ZrTiCN in P4/mmm / DFT-r2SCAN / elastic Debye temperature: 816.3 K
HgZnSTe in R3m / Stillinger-Weber (force field) / bulk modulus: 65 GPa
CdSeMoO6, 2D slab, both in-plane lattice constants changed by -1.5% / PET-MAD-S 1.6 (machine-learned potential) / energy relative to the unstrained cell: 2.820 meV/atom / mean in-plane stress, positive in tension: -2.086 N/m
CoNiSi4 in R-3m, (10-10) in-plane biaxial strain of -0.5% / revPBE / density of states within about 0.2 eV of the Fermi level: 0.178 states/eV per atom
Pt2InAs in Pmn21 / DFT-r2SCAN (remark: doubtful: it includes the strain energy of another functional's geometry) / energy of formation: -0.4 eV/atom
tantala in C2/m / DFT (LDA) / computed smallest direct gap: 2.037 eV; vs experiment: Ta2O5 (Amm2): band gap 4.0 eV (powder, diffuse reflectance)
GaAlAs2 in P3m1, (0001) in-plane biaxial strain of +1.2% / DFT-PBE (remark: without LO-TO splitting) / top optical phonon: 353 cm-1
Ba2TiSnO6 in Amm2, -2% uniaxial strain along [001] / DFT-r2SCAN / longest distance from Ba to its first shell of neighbours: 2.921 Å / mean transverse strain: 0.379 %
Ta2W3MoC6 in Cm / DFT-PBEsol / energy of formation: -0.2 eV/atom
In2PAs in P-4m2 / AM05 / computed band gap: 0.2 eV
Al2TeSe in R3m / DFT (LDA) / hole mass (harmonic mean over directions): 0.298 m_e
WSSe in P-3m1, P-3m1 order with 0% unlike pairs / GFN1-xTB (tight binding) / volume: 18 Å³/atom
MgCd2 in C2/m, (001) in-plane biaxial strain of +1% / DFT-PBEsol / longest distance from Cd to its first shell of neighbours: 3.149 Å / strain normal to the (001) plane: -0.836 %
Fe2Rh3In in P-3m1, (11-20) in-plane biaxial strain of -0.5% / DFT-PBEsol / density of states within about 0.2 eV of the Fermi level: 1.025 states/eV per atom / spin polarisation near the Fermi level: -79.67 % / largest spin moment on one atom: 3.141 μB / energy relative to the unstrained cell: 0.716 meV/atom / mean in-plane stress, positive in tension: -1.601 GPa
TaNbAsP in Imm2 / DFT-PBEsol / density of states within about 0.2 eV of the Fermi level: 0.152 states/eV per atom / mean Fermi velocity: 3.489 10⁵ m/s
Heusler MnRu2Ge / DFT-PBEsol (remark: not the ground state) / density of states within about 0.2 eV of the Fermi level: 0.611 states/eV per atom / mean Fermi velocity: 3.021 10⁵ m/s / spin polarisation near the Fermi level: 93.32 % / largest spin moment on one atom: 2.910 μB; vs experiment: ordered moment 3.8 μB (for Mn, neutron diffraction)
MnOsCoNi5 in Pmm2 / DFT-PBEsol / net moment: 0.8 μB/atom
Mo2Pt2Cu in I4mm, on the lattice of Mo2Ag2Cu / DFT-PBEsol / density of states within about 0.2 eV of the Fermi level: 0.652 states/eV per atom
SiGe in Ama2, [010] axis strained uniaxially by +2% / GFN1-xTB (tight binding) / energy relative to the unstrained cell: 2.274 meV/atom / uniaxial stress, positive in tension: 1.602 GPa
SnZnO2 in P4mm / HSEsol / computed band gap: 2.2 eV
antimony(III) telluride in C2/c / PBE+D3(BJ) / shortest distance from Sb to another atom: 2.948 Å
ZnSc2O4 in Fd-3m / DFT (LDA) / hole mass (harmonic mean over directions): 0.957 m_e
PtNi3Zn4 in R3, lattice fixed to that of PtNi3Al4 / DFT-PBE / computed band gap: 0.0 eV
dicopper antimonide in P4/nmm / AM05 / volume: 16 Å³/atom; vs experiment: volume 16.28 Å³/atom (diffraction)
vanadium diselenide in P-3m1 / PBE+D3(BJ) / density of states within about 0.4 eV of the Fermi level: 0.630 states/eV per atom / largest spin moment on one atom: 0.476 μB
Ga2B3N3P2 in Cm / GLLB-SC / hole mass (harmonic mean over directions): 0.392 m_e
MoSSe, 2D slab, uniaxial strain ε_yy = +0.75%, y in-plane and ⊥ shortest lattice vector / DFT-PBE (remark: doubtful) / hole mass (harmonic mean over directions): 4.059 m_e
HfSe2 in P21/c, -1% biaxial strain in the (100) plane / DFT-PBE / energy relative to the unstrained cell: 2.150 meV/atom / mean in-plane stress, positive in tension: -1.464 GPa
Y3TlZnP4 in P-43m, (001) in-plane biaxial strain of +1.6% / DFT-PBE (remark: without LO-TO splitting) / top optical phonon: 294 cm-1
W3HfS8 in P-6m2 / DFT-r2SCAN / density of states within about 0.4 eV of the Fermi level: 0.090 states/eV per atom
Ni2GeSi in Pmn21 / DFT-PBE / density of states within about 0.2 eV of the Fermi level: 0.259 states/eV per atom
demicheleite-(Br) (bismuth sulfide bromide), (100) in-plane biaxial strain of +1.5% / HSE06@PBE / computed band gap: 2.5 eV; vs experiment: unstrained BiSBr (SbSI type, Pnma): band gap 1.88 eV